Calculated properties

PET-OMat-S (machine-learned potential) predicts that Al2Ni2Ru3Ti3 (space group Amm2, #38) has a volume of 14 Å³/atom.

r²SCAN+rVV10 predicts that Al5Co2Ta (space group P2/m, #10) has a volume of 14 Å³/atom.

DFT-PBEsol gives V3TiB4 (space group Cm, #8) (remark: doubtful: it relaxed to a cell whose proportions differ from the given one's by over 8%) a volume of 9 Å³/atom.

DFT-PBEsol gives AlB2-type niobium diboride a volume of 9 Å³/atom.

BEEF-vdW predicts that Cu4Mg4ScCa (space group P-1, #2) has a volume of 21 Å³/atom.

DFT-PBEsol predicts that SnLa2BaO6 (space group P21/c, #14) has a volume of 16 Å³/atom.

PET-OMat-S (machine-learned potential) gives CoBaSe2O8 (space group C2/m, #12) a volume of 16 Å³/atom.

MACE-MPA-0 (machine-learned potential) predicts that TaSnO3 (space group C2, #5) has a volume of 18 Å³/atom. In experiments on TaSnO3 (Pm-3m), the volume is 11.68 Å³/atom (diffraction).

DFT-PBEsol predicts that Ga3Cu2Fe (space group P4/mmm, #123) has a volume of 13 Å³/atom.

DFT-PBEsol gives terbium oxytelluride (Tb2O2Te) (space group I4/mmm, #139) a volume of 19 Å³/atom. In experiments on it, the volume is 19.32 Å³/atom (diffraction).

DFT-r2SCAN predicts that TiCu4Al (space group Cmmm) has a volume of 13 Å³/atom.

DFT-PBEsol gives Sn2HgZnCu4Se6Te2 (space group Cm, #8) a volume of 25 Å³/atom.

DFT-r2SCAN gives Ga3In3As2Sb4 (space group C222, #21) a volume of 24 Å³/atom.

DFT-r2SCAN predicts that RhU2C2 (space group I4/mmm, #139) (remark: doubtful) has a volume of 15 Å³/atom.

DFT-r2SCAN predicts that ordered Hf0.5Ti0.5Ag (space group P4mm, #99) has a volume of 18 Å³/atom.

DFT-r2SCAN gives InNiRbCl6 (space group P312, #149) a volume of 29 Å³/atom.

DFT-PBEsol gives PtPdGe (space group P4/nmm, #129) a volume of 16 Å³/atom.

DFT-r2SCAN gives Ni5Co2Fe (space group Cmmm, #65) a volume of 11 Å³/atom.

r²SCAN-L gives Y3PSb2 (space group Fmmm, #69) a volume of 27 Å³/atom.

DFT-HSE06 predicts that MnCO3 (space group P2/c) (remark: not the ground state) has a volume of 11 Å³/atom. In the lab, MnCO3 (R-3c) shows a volume of 10.32 Å³/atom (diffraction).

SG4 gives molybdenum (Mo) a volume of 15 Å³/atom. As measured, it has a volume of 15.59 Å³/atom (diffraction).

CHGNet 0.3.0 (machine-learned potential) predicts that LuMoO4Cl (space group P-1) has a volume of 17 Å³/atom.

DFT-PBEsol predicts that ordered ZnSe0.25Te0.75 (space group Cm, #8) has a volume of 27 Å³/atom.

DFT-r2SCAN predicts that Ta4VNi (space group Amm2) has a volume of 16 Å³/atom.